Calculated properties

Ga2Au4Na (P2_1/c), neutral missing sodium atom, Na-rich limit
functional: r²SCAN
formation energy E_f: 1.6 eV

PbZr3C2 MAX phase
functional: r²SCAN
density ρ: 8.33 g/cm³
energy above the convex hull of competing phases: -17 meV atom⁻¹
cohesive energy Ec: 6.75 eV/atom
density of states at the Fermi energy: 0.28 per eV per atom

PdNdAs (P6_3/mmc)
functional: r²SCAN
K0: 105 GPa

Ni4GeSi3 (P2_1/m), helium interstitial
functional: r²SCAN
binding energy of an extra helium atom to the host lattice: -3.65 eV
lattice volume expansion due to a single helium interstitial: 7.4 Å3
ΔM_tot of the cell on adding one He atom: 0.00 μ_B

TmAuW2O8 (P2/c)
functional: r²SCAN
volume per atom: 13 Å3/atom

B2 NiMn (Pm-3m), (1 1 0) slab
functional: RPBE
RPBE-calculated carbon adsorption energy ΔE_C*: 2.31 eV

AlCdCuTe3 (Cm)
functional: r²SCAN
magnetic moment: 0.0 Bohr magnetons per atom

In2Ca5Sb6 (Pbam)
functional: HSE06+D3
volume per atom: 29 Å3/atom

La4N3F (Cmmm)
functional: r²SCAN
density ρ: 7.00 g/cm³
energy above the convex hull of competing phases: 23 meV atom⁻¹
cohesive energy Ec: 5.81 eV/atom
density of states at the Fermi energy: 0.34 per eV per atom

Ti2Zr (P6/mmm), oxygen interstitial
functional: r²SCAN
remark: in a cell of 12 atoms
binding energy of an extra oxygen atom to the host lattice: 6.31 eV
lattice volume expansion due to a single oxygen interstitial: 1.3 Å3

Fe2Mn3Ge3 (P6_3/mcm)
functional: r²SCAN
γ (most stable face and termination): 0.98 J m-2
work function of the most stable termination of the lowest-energy surface: 4.52 eV

InZnSbTe (R3m), (11-20) slab
functional: r2SCAN+rVV10
surface energy γ: 0.5 J m-2

V2Mg2SrO8 (I4_1cd)
functional: r²SCAN
computed lowest direct bandgap: 4.04 eV

alpha-MnMoO4-type VCrO4
functional: r2SCAN+U+rVV10
elongation ratio of the Wulff shape: 1.42
equilibrium morphology flatness: 1
Wulff area ratio A_{hkl}/A_total for the dominant form: 69 %
average surface energy of the equilibrium crystal shape: 0.92 J m-2
ΔEf (5 nm particle): -2.239 eV/atom
equilibrium morphology sphericity: 0.81

MnV3Ta2 (R-3m), (01-15) slab, spin polarization neglected
functional: GGA-PBEsol
work function: 4.1 eV

CuHgInTe3 (Cc)
functional: HSE06
computed lowest direct bandgap: 0.60 eV

Bi3Sr7O2 (I4/mmm), (1 0 1) slab
functional: r²SCAN
work function: 2.7 eV

ZrPbO3 (Amm2)
functional: r²SCAN
remark: with spin-orbit coupling
energy above the convex hull of competing phases: 56 meV atom⁻¹

Al3Zr2Hf2 (P6/mmm)
functional: r²SCAN
modulus of rigidity (G): 96 GPa
Young's modulus of elasticity: 226 GPa

ZnMg2TeS2 (Cmc2_1)
functional: HSE06
computed band gap: 3.5 eV

Co8Fe (I4/mmm)
functional: r2SCAN+rVV10
modulus of rigidity (G): 86 GPa
Young's modulus of elasticity: 227 GPa

SnGe2O6 (C2/c)
functional: derived from HSE06, and from the study of self-trapping (r2SCAN, with the carrier's self-interaction removed), with any spin-orbit correction
computed bandgap with any SOC correction, minus the depth of the hole polaron level: 2.13 eV

antifluorite Rb2O
functional: the study of doping limits (r2SCAN, against HSE06's band edges)
n-type dopability limit below the conduction-band minimum (CBM): 0.55 eV

half-Heusler PdMgSb, (1 1 0) slab
functional: RPA, on RPBE's structures
RPA adsorption energy of H: 0.01 eV

Co4NaO8 (R-3m)
functional: r²SCAN
modulus of rigidity (G): 31 GPa
Young's modulus of elasticity: 80 GPa

In3PdSr2 (Cm), (2 0 -1) slab
functional: RPBE
RPBE-calculated hydrogen adsorption energy ΔE_H*: -0.09 eV

MgHfRh2 (P4/mmm)
functional: r²SCAN
density ρ: 10.57 g/cm³
cohesive energy Ec: 5.63 eV/atom
density of states at the Fermi energy: 0.258 per eV per atom

Ni3Ti-type Pd3Hf, (10-11) slab
functional: r²SCAN
surface energy γ: 2.0 J m-2

clinopyroxene-type VLiO3
functional: HSE06
computed lowest direct bandgap: 4.78 eV
measured: band gap 3.1 eV (powder, 295 K, diffuse reflectance)

IrRb2F6 (P-3m1)
functional: r²SCAN
elongation ratio of the Wulff shape: 1
equilibrium morphology flatness: 1.44
Wulff area ratio A_{hkl}/A_total for the dominant form: 43 %
average surface energy of the equilibrium crystal shape: 0.202 J m-2
ΔEf (5 nm particle): -2.407 eV/atom
equilibrium morphology sphericity: 0.89

PdCd7Hg8O16 (C2/m), (0 1 0) slab
functional: GGA-PBEsol
surface energy γ: 0.5 J m-2

LaAl3Ge3 (R-3), (0001) surface
functional: r²SCAN
surface energy γ: 0.8 J m-2